Simulation summary

According to r2SCAN+rVV10, Al2MgSiP4 (No. 31) has a volume of 20.6 Å³ per atom.

According to r2SCAN+rVV10, Na3As (No. 191) has a volume of 32.4 Å³ per atom. Experiment gives Na3As (P63/mmc) a volume of 25.17 Å³/atom (diffraction).

According to DFT-r2SCAN, Lu15AgTi16O56 (C2/m) has a volume of 11.4 Å³ per atom.

According to r2SCAN+rVV10, NbRbOBr4 (No. 5) has a volume of 28.1 Å³ per atom.

According to DFT-r2SCAN, Ag2HgGeSe2S2 (Pc) (no spin) has a volume of 24.8 Å³ per atom.

According to DFT-r2SCAN, Al2AuAgO4 (No. 187) has a volume of 11.1 Å³ per atom.

At the DFT-r2SCAN level, IrRuVMg (No. 216) shows a volume of 13.8 Å³ per atom.

According to r2SCAN+rVV10, ZnLaSbO (No. 129) has a volume of 21.1 Å³ per atom.

At the r2SCAN+rVV10 level, MgCaSe2 (No. 123) shows a volume of 23.3 Å³ per atom.

According to DFT-PBEsol, Mo3Sb (Pm-3n) has a volume of 16.2 Å³ per atom.

At the DFT-HSE06 level, InI (Fm-3m) shows a volume of 43.7 Å³ per atom. When InI (Cmcm) is measured, the volume is 37.20 Å³/atom (diffraction).

At the DFT-HSE06 level, YLi6N3 (No. 12) shows a volume of 10.4 Å³ per atom.

According to r2SCAN+rVV10, HgTe (No. 62) has a volume of 32.4 Å³ per atom. Measurements on HgTe (F-43m) find a volume of 33.85 Å³/atom (diffraction).

According to DFT-r2SCAN, Zn3Pt4Sc (No. 123) has a volume of 14.9 Å³ per atom.

At the r2SCAN+rVV10 level, VZnOF5 (No. 107) shows a volume of 13.9 Å³ per atom.

According to DFT-r2SCAN, Hf2GeSi3 (No. 38) has a volume of 16.6 Å³ per atom.

According to DFT-r2SCAN, TaNi6Te2 (C2/m) (no spin) has a volume of 14.9 Å³ per atom.

According to DFT-r2SCAN, Al3GaLi4O8 (No. 166) has a volume of 8.2 Å³ per atom.

At the DFT-r2SCAN level, W2NbB (No. 63) shows a volume of 13.7 Å³ per atom.

At the r2SCAN+rVV10 level, GdInBr6 (C2) shows a volume of 32.9 Å³ per atom.

At the DFT-r2SCAN level, Al2Ir6Sc6CsTe2 (No. 115) shows a volume of 21.1 Å³ per atom.

At the DFT-r2SCAN level, ZrAgSb2 (Pmmn) shows a volume of 23.3 Å³ per atom.

According to r2SCAN+rVV10, GaRbC9Te2 (No. 53) has a volume of 19.4 Å³ per atom.

At the DFT-r2SCAN level, AcCo2Si2 (I4/mmm) shows a volume of 17.6 Å³ per atom.

At the DFT-HSE06 level, Zn8N3H8O2F11 (No. 1) shows a volume of 11.5 Å³ per atom.

At the DFT-r2SCAN level, Ti3S4 (No. 176) shows a volume of 18.9 Å³ per atom.

At the r2SCAN+rVV10 level, NiIn8Se6 (Pnnm) shows a volume of 26.1 Å³ per atom.

According to DFT-r2SCAN, HgBa2Se2 (No. 63) has a volume of 36.1 Å³ per atom.

According to r2SCANh, PbCu12Zn6Ge5S24 (C2) has a volume of 18.9 Å³ per atom.

According to DFT-r2SCAN, Zr3Th7O20 (No. 2) has a volume of 14.0 Å³ per atom.

At the DFT-r2SCAN level, ZrCu2CaO4 (No. 57) shows a volume of 14.4 Å³ per atom.

According to DFT-r2SCAN, Sc4Ge2AsSe (R-3m) (no spin) has a volume of 20.8 Å³ per atom.